Calculated properties

| Formula | Space group | System | Theory | Remark | Result | expt. |
|---|---|---|---|---|---|---|
| Ba2N | R-3m | (10-11) surface, 10.1 Å film | PET-MAD-S 1.6 (machine-learned potential) | - | surface energy 0.31 J/m² | - |
| NiRu2B2 | P4/mbm, #127 | neutral point defect H_i, pure-element reservoirs, 40-atom supercell | HSE06 hybrid DFT | doubtful: it includes the strain energy of another functional's geometry | defect formation energy 0.39 eV | - |
| (10-10) ordered HfAs0.5P0.5 surface | R-3m, #166 | 5.3 Å slab | r2SCAN meta-GGA | - | work function 4.12 eV | - |
| RhAsTe | P2_13, #198 | - | r2SCAN meta-GGA | - | longitudinal speed of sound in a polycrystal 5.327 km/s; transverse speed of sound in a polycrystal 3.150 km/s; elastic Debye temperature 383.4 K | - |
| Cu3Ir | P6_3/mmc, #194 | - | GGA-PBEsol | - | elastic constant C33 355.9 GPa; elastic constant C44 41.31 GPa; Poisson's ratio (Hill average) 0.413; longitudinal speed of sound in a polycrystal 4.488 km/s; transverse speed of sound in a polycrystal 1.725 km/s; elastic Debye temperature 253.6 K | - |
| CsTaP2O8 | C2/m | neutral Cs vacancy, 48-atom cell | r2SCAN+D3(BJ)-ATM | - | largest spin moment on one atom 0.074 μB | - |
| InPS3Se | P1 | - | HSE06 hybrid DFT | - | calculated widest gap near the Fermi level 3.210 eV; calculated gap between filled and empty levels 3.210 eV | - |
| AuCaBa2 | R3m, #160 | neutral point defect Ba_i, calculated in a cell of 28 atoms | r2SCAN meta-GGA | doubtful: the cell, or its vacuum, may be too small for this result | largest shift of a host atom 2.057 Å | - |
| D022 InPd3 | - | point defect Be_Pd (site 2 of 2), substitution level 1/24 | r2SCAN meta-GGA | - | lattice constant a 4.093 Å; lattice constant c 7.577 Å; mean distance from the doped site to its 12 nearest neighbours 2.758 Å; change in volume per atom -0.687 % | - |
| Ir2MgO6 | P4_2/mnm, #136 | neutral point defect V_Mg, pure-element reservoirs, 36-atom supercell | vdW-DF-cx | doubtful: it includes the strain energy of another functional's geometry | defect formation energy 6.99 eV | - |
| CoCu3Al | I4mm | (110) surface, 3.8 Å film | HSE06 hybrid DFT | doubtful: the result may owe much to the strain of another method's geometry | net moment 0.38 μB per atom | - |
| (1 0 0) GaInNa2Se4 surface | I-4, #82 | 10.1 Å slab | r2SCAN meta-GGA | - | ionization potential 5.60 eV | - |
| PtSnGe | F-43m, #216 | point defect Bi_Ge, substitution level 1/8 | r2SCAN+SOC | - | density of states within about 0.4 eV of the Fermi level 0.397 states/eV per atom | - |
| Ti3PN | Cmcm | - | r2SCAN meta-GGA | - | lattice constant a 3.196 Å; lattice constant b 10.11 Å; lattice constant c 7.788 Å; density 4.978 g/cm³; mean distance to the nearest neighbour 2.161 Å; shortest distance between two atoms 2.037 Å | - |
| ZrCo2Si2 | I4/mmm, #139 | point defect Cd_Si, substitution level 1/10 | r2SCAN+SOC | - | density of states within about 0.4 eV of the Fermi level 0.521 states/eV per atom | - |
| InBaP | Pnma, #62 | point defect Se_P, substitution level 1/8 | r2SCAN meta-GGA | - | lattice constant a 7.826 Å; lattice constant b 4.995 Å; lattice constant c 9.487 Å; mean distance from the doped site to its 2 nearest neighbours 2.935 Å; change in volume per atom 1.461 % | - |
| MnS2 | P-3m1, #164 | sheet, 2-layer stack | PBEsol+DMFT | - | calculated band gap 0.00 eV | bulk MnS2 (Pa-3): band gap 2.0 eV (approximate value quoted from Zhou et al.) |
| Au2Ca2Ba | I4/mmm, #139 | point defect Cd_Au, substitution level 1/10 | r2SCAN meta-GGA | - | lattice constant a 4.864 Å; lattice constant c 13.44 Å; mean distance from the doped site to its 5 nearest neighbours 3.175 Å; change in volume per atom 1.962 % | - |
| KCuTe | P-6m2 | (11-20) surface, 15.4 Å film | DFT-LDA | - | calculated band gap 0.90 eV | - |
| (1 0 1) Sr6Sb3O2 surface | I4/mmm, #139 | 14.6 Å slab | AM05 | - | density of states within about 0.2 eV of the Fermi level 0.584 states/eV per atom | - |
| CdCu2GeSe2Te2 | Fmm2, #42 | point defect Bi_Te, substitution level 1/8 | DFT-LDA | - | density of states within about 0.4 eV of the Fermi level 0.199 states/eV per atom | - |
| AlGa2InO6 | C2/c, #15 | - | MACE-MPA-0 (machine-learned potential) | - | volume 11.4 Å³ per atom | - |
| CaSrGe | P4/nmm, #129 | - | r2SCAN meta-GGA | - | hole mass (harmonic mean over directions) 0.434 m_e | - |
| TaW3Se8 | Pmm2 | - | r2SCAN+D3(BJ) | - | energy of formation -0.68 eV per atom | - |